orthorhombic GdTa2Ge in Cmcm, #63 was studied in r²SCAN, where its largest atom-resolved magnetic moment equals 7.27 μB, its net magnetization equals 1.09 T, its absolute DOS spin polarization at EF equals 0.0 % and its energy gain of the FM state over the most stable alternative spin configuration equals 1 meV per magnetic atom.
As measured, LiCrO2 (R-3m) has an ordered moment of 2.68 μB (for Cr, give or take 0.13). Within HSE, LiCrO2 in Fd-3m is found to have a largest atom-resolved magnetic moment of 2.43 μB, a net magnetization of 0.00 T and an energy gain of the FM state over the most stable alternative spin configuration of -49 meV per magnetic atom.
Within r²SCAN+U, monoclinic Hg2MnUO6 in C2, #5 is found to have a largest atom-resolved magnetic moment of 4.15 μB, a net magnetization of 0.00 T and an energy gain of the FM state over the most stable alternative spin configuration of -5 meV per magnetic atom.
orthorhombic ordered Sr0.5Ca0.5MnP2 in Amm2, #38 was studied in r²SCAN, where its largest atom-resolved magnetic moment equals 3.64 μB, its net magnetization equals 0.00 T and its energy gain of the FM state over the most stable alternative spin configuration equals -540 meV per magnetic atom.
Within r²SCAN, tetragonal ScFe2Ge2 in I4/mmm, #139 is found to have a largest atom-resolved magnetic moment of 2.72 μB, a net magnetization of 0.79 T, an absolute DOS spin polarization at EF of 14 % and an energy gain of the FM state over the most stable alternative spin configuration of 44 meV per magnetic atom.
cubic MnRh2S4 in Fd-3m, #227 was studied in r²SCAN, where its largest atom-resolved magnetic moment equals 4.04 μB, its net magnetization equals 0.00 T and its energy gain of the FM state over the most stable alternative spin configuration equals -65.6 meV per magnetic atom.
tetragonal Fe2CoP in I-4, #82 was studied in r²SCAN, where its largest atom-resolved magnetic moment equals 2.77 μB, its net magnetization equals 1.57 T, its absolute DOS spin polarization at EF equals 41 % and its energy gain of the FM state over the most stable alternative spin configuration equals 66 meV per magnetic atom.
rhombohedral MoBrCl2 in R-3c, #167 was studied in r²SCAN+U+rVV10, where its largest atom-resolved magnetic moment equals 2.16 μB, its net magnetization equals 0.11 T and its energy gain of the FM state over the most stable alternative spin configuration equals -79 meV per magnetic atom.
Within r²SCAN, monoclinic Pr2CoCrO6 in P2_1/c, #14 (remark: 4f moments left out) is found to have a largest atom-resolved magnetic moment of 2.35 μB, a net magnetization of 0.31 T and an energy gain of the FM state over the most stable alternative spin configuration of 26 meV per magnetic atom.
Ca2NiPt in Fm-3m was studied in r²SCAN, where its largest atom-resolved magnetic moment equals 0.49 μB, its net magnetization equals 0.00 T, its absolute DOS spin polarization at EF equals 0.0 % and its energy gain of the FM state over the most stable alternative spin configuration equals 0.0 meV per magnetic atom.
Within r²SCAN+rVV10, PbFCl-type EuIF (remark: the magnetic order is undecided) is found to have a largest atom-resolved magnetic moment of 6.77 μB, a net magnetization of 1.06 T and an energy gain of the FM state over the most stable alternative spin configuration of 0.0 meV per magnetic atom.
orthorhombic V2(PO4)N in Fdd2, #43 was studied in r²SCAN+rVV10, where its largest atom-resolved magnetic moment equals 1.42 μB, its net magnetization equals 0.00 T and its energy gain of the FM state over the most stable alternative spin configuration equals -50.7 meV per magnetic atom.
As measured, URhGe (Pnma) has an ordered moment of 0.42 μB (orthorhombic Pnma, for U, quoted from earlier experiment) and a saturation moment per atom of 0.1357 μB (single crystal, 2 K, SQUID magnetometry). Within r²SCAN, orthorhombic uranium rhodium germanide (URhGe) in Pnma, #62 is found to have a largest atom-resolved magnetic moment of 2.04 μB, a net magnetization of 0.00 T and an absolute DOS spin polarization at EF of 0.0 %.
orthorhombic MgFeF6 in Cmmm, #65 was studied in r²SCAN+U, where its largest atom-resolved magnetic moment equals 3.28 μB, its net magnetization equals 0.00 T and its energy gain of the FM state over the most stable alternative spin configuration equals -12.1 meV per magnetic atom.
Within r²SCAN, ScMn6Ga4Ge2 in P6/mmm is found to have a largest atom-resolved magnetic moment of 3.26 μB, a net magnetization of 0.00 T, an absolute DOS spin polarization at EF of 0.0 % and an energy gain of the FM state over the most stable alternative spin configuration of -62.1 meV per magnetic atom.
cubic Co4P in P2_13, #198 was studied in r²SCAN, where its largest atom-resolved magnetic moment equals 1.79 μB, its net magnetization equals 1.30 T, its absolute DOS spin polarization at EF equals 77 % and its energy gain of the FM state over the most stable alternative spin configuration equals 87 meV per magnetic atom.
KF2 in I4/mmm was studied in r²SCAN (remark: the magnetic order is undecided), where its largest atom-resolved magnetic moment equals 0.48 μB, its net magnetization equals 0.24 T and its energy gain of the FM state over the most stable alternative spin configuration equals 0.0 meV per magnetic atom.
tetragonal oxovanadium(IV) sulfate (VO(SO4)) in P4/n, #85 was studied in GGA-PBE, where its largest atom-resolved magnetic moment equals 0.65 μB, its net magnetization equals 0.12 T and its energy gain of the FM state over the most stable alternative spin configuration equals 0.0 meV per magnetic atom.
monoclinic K2AgCuF6 in P2_1/c, #14 was studied in r²SCAN+rVV10, where its largest atom-resolved magnetic moment equals 1.02 μB, its net magnetization equals 0.00 T and its energy gain of the FM state over the most stable alternative spin configuration equals -51 meV per magnetic atom.
MgNiGe2O6 in C2/c was studied in r²SCAN+U, where its largest atom-resolved magnetic moment equals 1.71 μB, its net magnetization equals 0.00 T and its energy gain of the FM state over the most stable alternative spin configuration equals -2 meV per magnetic atom.
Within GGA-PBE, cubic Fe7Pt in Im-3m, #229 is found to have a largest atom-resolved magnetic moment of 2.74 μB, a net magnetization of 2.23 T, an absolute DOS spin polarization at EF of 37 % and an energy gain of the FM state over the most stable alternative spin configuration of 148 meV per magnetic atom.
orthorhombic CrPdP in Pnma, #62 was studied in r²SCAN, where its largest atom-resolved magnetic moment equals 3.12 μB, its net magnetization equals 0.84 T, its absolute DOS spin polarization at EF equals 38 % and its energy gain of the FM state over the most stable alternative spin configuration equals 95 meV per magnetic atom.
TlCrCl3 in Cc was studied in r²SCAN+U+rVV10, where its largest atom-resolved magnetic moment equals 3.43 μB, its net magnetization equals 0.00 T and its energy gain of the FM state over the most stable alternative spin configuration equals -17 meV per magnetic atom.
Within r²SCAN+U, tetragonal HgZnCrCl4 in I-4, #82 is found to have a largest atom-resolved magnetic moment of 3.33 μB, a net magnetization of 0.00 T and an energy gain of the FM state over the most stable alternative spin configuration of -80 meV per magnetic atom.